Computed values

Compound; Symmetry; Case; Method; Result; measured
WMoS3Se; Pm, #6; -; GFN1-xTB (tight binding); "calculated widest DOS gap near the Fermi level E_F 1.204 eV; calculated energy gap between occupied and unoccupied states 1.204 eV"; -
willemite-II Si3N4; I-43d; Se substituting for N, 1 in 16; GGA-PBE; "calculated widest DOS gap near the Fermi level E_F 2.153 eV; calculated energy gap between occupied and unoccupied states 0.000 eV"; undoped Si3N4 (amorphous): band gap = 4.8 eV (photoelectron spectroscopy)
InGa2AlO6; Cm, #8; -; HSE03; "calculated widest DOS gap near the Fermi level E_F 3.753 eV; calculated energy gap between occupied and unoccupied states 3.753 eV"; -
Ge3N4; I-43d, #220; Bi substitutional on Ge (BiGe), 1 in 12; PBE0; "calculated widest DOS gap near the Fermi level E_F 0.813 eV; calculated energy gap between occupied and unoccupied states 0.000 eV"; -
GeSb2Se4; -; Bi substitutional on Sb (BiSb) (site 2 of 2) in a sheet, 1 in 8; r²SCAN; "calculated widest DOS gap near the Fermi level E_F 0.253 eV; calculated energy gap between occupied and unoccupied states 0.253 eV"; -
ZnTe; F-43m; -; PBE+D3(BJ); "calculated widest DOS gap near the Fermi level E_F 1.358 eV; calculated energy gap between occupied and unoccupied states 1.358 eV"; band gap = 2.26 eV (298 K)
GeBi4Te7; P-3m1, #164; -; HSE; "calculated widest DOS gap near the Fermi level E_F 0.719 eV; calculated energy gap between occupied and unoccupied states 0.719 eV"; band gap = 0.22 eV (0 K)
AlBN2; Pmc21, #26; Si substitutional on B (SiB), 1 in 16; HSE; "calculated widest DOS gap near the Fermi level E_F 2.761 eV; calculated energy gap between occupied and unoccupied states 1.896 eV; total spin moment per cell 1 Bohr magnetons; largest atomic spin magnetic moment 0.074 Bohr magnetons"; -
SnC; P63mc, #186; vanadium substitutional on Sn (site 2 of 2), under +0.8% of biaxial strain in the (0001) plane, 6.25% V; rVV10; "calculated widest DOS gap near the Fermi level E_F 0.565 eV; calculated energy gap between occupied and unoccupied states 0.000 eV"; -
Cd5ZnSSe5; Pm, #6; neutral antisite Zn on the Cd sublattice (ZnCd) (site 5 of 5), 24-atom cell; GGA-PBE; "calculated widest DOS gap near the Fermi level E_F 0.535 eV; calculated energy gap between occupied and unoccupied states 0.535 eV"; -
SnGeSiN4; P21/m, #11; neutral antisite Si on the Ge sublattice (SiGe), 28-atom cell; vdW-DF; "calculated widest DOS gap near the Fermi level E_F 2.079 eV; calculated energy gap between occupied and unoccupied states 2.079 eV"; -
cinnabar HgTe; -; I substitutional on Te (ITe), under +2.25% of biaxial strain in the (0001) plane, 1 in 12; GGA-PBE; "calculated widest DOS gap near the Fermi level E_F 0.278 eV; calculated energy gap between occupied and unoccupied states 0.000 eV"; undoped HgTe (phase not stated): band gap = 0.0 eV (zero-gap material)
GaAlPSb; I212121, #24; -; GGA-PBE; "calculated widest DOS gap near the Fermi level E_F 0.419 eV; calculated energy gap between occupied and unoccupied states 0.419 eV"; -
zinc-blende AlP; F-43m; -; r²SCAN; "calculated widest DOS gap near the Fermi level E_F 1.966 eV; calculated energy gap between occupied and unoccupied states 1.966 eV"; band gap = 2.49 eV (zincblende, 0 K, indirect)
Cd2Zn2S3Se; Pm; -; GGA-PBEsol; "calculated widest DOS gap near the Fermi level E_F 1.142 eV; calculated energy gap between occupied and unoccupied states 1.142 eV"; -
TiPtSi; F-43m; -; GGA-PBE; "calculated widest DOS gap near the Fermi level E_F 0.873 eV; calculated energy gap between occupied and unoccupied states 0.873 eV"; -
Pb2ZrTiO6; Pmm2; In substituting for Pb, 1 in 6; GGA-PBE; "calculated widest DOS gap near the Fermi level E_F 0.823 eV; calculated energy gap between occupied and unoccupied states 0.150 eV"; -
Cd2HgSeTe2; P3m1, #156; neutral Te vacancy (VTe) (next to 3 Cd and 1 Hg), 24-atom cell; GGA-PBE; "calculated widest DOS gap near the Fermi level E_F 0.443 eV; calculated energy gap between occupied and unoccupied states 0.443 eV"; -
LiYNCl; R3m, #160; neutral H interstitial defect (H_i), 28-atom cell; SCAN; "calculated widest DOS gap near the Fermi level E_F 3.167 eV; calculated energy gap between occupied and unoccupied states 0.622 eV"; -
YScO3; P-1; neutral Y vacancy, 30-atom cell; HSE03; "calculated widest DOS gap near the Fermi level E_F 3.201 eV; calculated energy gap between occupied and unoccupied states 1.327 eV; total spin moment per cell 1 Bohr magnetons; largest atomic spin magnetic moment 0.446 Bohr magnetons"; YScO3 (amorphous): band gap = 6.0 eV (film)
matlockite-type BaFBr; P4/nmm; Te substituting for Br, 12.5% Te; GGA-PBEsol; "calculated widest DOS gap near the Fermi level E_F 3.312 eV; calculated energy gap between occupied and unoccupied states 0.000 eV"; undoped BaFBr (P4/nmm): band gap = 8.3 eV (excitation spectrum threshold)
MgO; Fm-3m; -; WC; "calculated widest DOS gap near the Fermi level E_F 4.398 eV; calculated energy gap between occupied and unoccupied states 4.398 eV"; band gap = 7.77 eV (reflectance)
Rb2O6IBr; R3m; neutral I interstitial, 30-atom cell; GGA-PBEsol; "calculated widest DOS gap near the Fermi level E_F 1.054 eV; calculated energy gap between occupied and unoccupied states 0.000 eV"; -
ordered W0.5Mo0.5O3; P4/nmm, #129; -; r²SCAN; "calculated widest DOS gap near the Fermi level E_F 0.472 eV; calculated energy gap between occupied and unoccupied states 0.472 eV"; -